* CdBe3S3Te (R3m, no. 160): N12 (remark: without LO-TO splitting) highest Γ-point phonon frequency 595 cm^-1
* K3LuH2F4 (C2/m, no. 12): PET-MAD-S 1.6 (machine-learned potential) (remark: without LO-TO splitting) highest Γ-point phonon frequency 1273 cm^-1
* NiAg (Pmma): EAM (force field) (remark: without LO-TO splitting) highest Γ-point phonon frequency 218 cm^-1
* Sr2HgPBi (P21/m, no. 11): PBEsol (remark: without LO-TO splitting) highest Γ-point phonon frequency 318 cm^-1
* Pb4Zn2N2AsP (Pm): MACE-MPA-0+D3(BJ) (machine-learned potential) (remark: doubtful: it relaxed to a cell whose proportions differ from the given one's by over 8%; without LO-TO splitting) highest Γ-point phonon frequency 549 cm^-1
* Hf4FeCu3 intermetallic (P4/mmm, no. 123): SevenNet-0 (machine-learned potential) (remark: without LO-TO splitting) highest Γ-point phonon frequency 154 cm^-1
* Mn2Co3Pt2Ni (I-4m2): PET-OMat-S (machine-learned potential) (remark: without LO-TO splitting) highest Γ-point phonon frequency 258 cm^-1
* La2CdZnP2O2 (P-4m2): MACE-MPA-0 (machine-learned potential) (remark: without LO-TO splitting) highest Γ-point phonon frequency 445 cm^-1
* Ag2BiSbS2Cl4 (Amm2, no. 38): PET-MAD-S 1.6+D3(BJ) (machine-learned potential) (remark: without LO-TO splitting) highest Γ-point phonon frequency 309 cm^-1
* CsHSe (P21/m, no. 11): PBEsol+D4 (remark: without LO-TO splitting) highest Γ-point phonon frequency 2286 cm^-1
* hafnium zirconium nitride (Hf2ZrN) (Cmmm, no. 65): PBEsol (remark: without LO-TO splitting) highest Γ-point phonon frequency 633 cm^-1
* hexagonal La2O2S, ε_biax = +3% in the (0001) plane: MACE-MPA-0 (machine-learned potential) (remark: without LO-TO splitting) highest Γ-point phonon frequency 394 cm^-1
* MoW2Al6 intermetallic (C222, no. 21): PET-MAD-S 1.6 (machine-learned potential) (remark: without LO-TO splitting) highest Γ-point phonon frequency 408 cm^-1
* strontium magnesium germanide (SrMgGe4) (P6/mmm, no. 191): PBEsol (remark: without LO-TO splitting) highest Γ-point phonon frequency 222 cm^-1
* C8H10 (Pbca, no. 61): HSE06+D3 (remark: without LO-TO splitting) highest Γ-point phonon frequency 3441 cm^-1
* BaGe2Te3 (P-3m1, no. 164): PET-MAD-S 1.6 (machine-learned potential) (remark: without LO-TO splitting) highest Γ-point phonon frequency 172 cm^-1
* NbV3CN3 (P3m1): PET-OMat-S (machine-learned potential) (remark: without LO-TO splitting) highest Γ-point phonon frequency 683 cm^-1
* rubidium magnesium gold telluride (RbMgAuTe2) (Cmme, no. 67): PET-MAD-S 1.6 (machine-learned potential) (remark: without LO-TO splitting) highest Γ-point phonon frequency 285 cm^-1
* rubidium lithium hafnium fluoride (RbLiHfF6) (P312, no. 149): PET-MAD-S 1.6 (machine-learned potential) (remark: without LO-TO splitting) highest Γ-point phonon frequency 577 cm^-1
* KAuCdS2 (P2/c): PET-MAD-S 1.6 (machine-learned potential) (remark: without LO-TO splitting) highest Γ-point phonon frequency 338 cm^-1
* BaMgAsH (P4/nmm): PBEsol+D3 (remark: without LO-TO splitting) highest Γ-point phonon frequency 829 cm^-1
* Sc2CuGa2 intermetallic (Amm2, no. 38): MACE-MPA-0 (machine-learned potential) (remark: without LO-TO splitting) highest Γ-point phonon frequency 237 cm^-1
* Zn2AlNS2 (Cmc21): PBEsol (remark: without LO-TO splitting) highest Γ-point phonon frequency 756 cm^-1
* C7H7ClO4 (P-1): rVV10 (remark: without LO-TO splitting) highest Γ-point phonon frequency 3446 cm^-1
* Mg2SbAs3 (Cmc21): PBEsol (remark: without LO-TO splitting) highest Γ-point phonon frequency 283 cm^-1
* BaGaBO4 (Pnma): MACE-MPA-0 (machine-learned potential) (remark: without LO-TO splitting) highest Γ-point phonon frequency 1199 cm^-1
* SrGaSiH (P3m1), -2.4% biaxial strain in the (10-10) plane: SOGGA (remark: doubtful: the differences between the cells may be largely numerical noise or rounding; without LO-TO splitting) highest Γ-point phonon frequency 1101 cm^-1
* ZrPo (P63/mmc, no. 194), +0.5% [1-100] uniaxial strain: PBEsol (remark: without LO-TO splitting) highest Γ-point phonon frequency 175 cm^-1
* In4BPAs4 (Imm2, no. 44): GFN1-xTB (tight binding) (remark: without LO-TO splitting) highest Γ-point phonon frequency 669 cm^-1
* zinc lanthanum bismuth oxide (Zn2LaBiO6) (R-3, no. 148): PBEsol (remark: without LO-TO splitting) highest Γ-point phonon frequency 590 cm^-1
* CO2 (P42/mnm, no. 136), 2 GPa: HSE06+D3 (remark: without LO-TO splitting) highest Γ-point phonon frequency 2436 cm^-1 [experiment: CO2 (alpha-CO2 (cubic), Pa-3): highest zone-centre phonon 2344 cm⁻¹ (film, 65 K, infrared transmission spectroscopy)]
* Pb3O2Br2 (C2/m, no. 12): MACE-MPA-0 (machine-learned potential) (remark: without LO-TO splitting) highest Γ-point phonon frequency 359 cm^-1